When CaSnO3 (Pnma) is measured, the bulk modulus is 166 GPa (powder, ultrasonic interferometry). At the PET-MAD, Reuss's bound at 300 K, on a structure that the potential relaxed and DFT didn't level, CaSnO3 (Pnma) shows a bulk modulus of 153 GPa.

Measurements on Au2Y (I4/mmm) find a = 3.691, c = 8.959 Å (MoSi2 type). At the r²SCAN0 level, tetragonal Au2Y (I4/mmm, #139) shows a lattice constant a of 3.714 Å and a lattice constant c of 9.000 Å.

In experiments on NaSb (P21/c), the formation enthalpy is -15.8 kcal/mol, or -0.343 eV/atom (monoclinic, 298 K). According to r²SCAN, corrected for spin-orbit coupling, monoclinic NaSb (P21/c, #14) has a formation energy of -0.5 eV per atom.

According to HSE06+D3, monoclinic zirconium chloride (ZrCl4) (P2/c, #13) has a calculated least direct gap of 4.87 eV.

Measurements on TlGaSe2 (C2/c) find a volume of 28.00 Å³/atom (diffraction). At the rVV10 level, monoclinic thallium gallium selenide (remark: it relaxed far from the starting structure) shows a volume of 29 Å³ per atom.

As measured, Rb2S (Fm-3m) has a volume of 37.31 Å³/atom (diffraction). According to PBEsol, antifluorite dirubidium sulfide (Fm-3m, #225) has a volume of 38 Å³ per atom.

Measurements on Cs2AgBiCl6 (Fm-3m) find a = 10.751 Å (single crystal, 293 K, single-crystal X-ray diffraction). According to HSE06+D3, Cs2AgBiCl6 double perovskite (Fm-3m) has a lattice constant a of 10.710 Å.

Measurements on Cs3Sb2I9 (P-3m1) find a = 8.407, c = 10.399 Å (layered polymorph, 300 K, powder XRD). According to optB88-vdW, 2D layered perovskite caesium antimony iodide has a lattice constant a of 8.425 Å and a lattice constant c of 10.421 Å.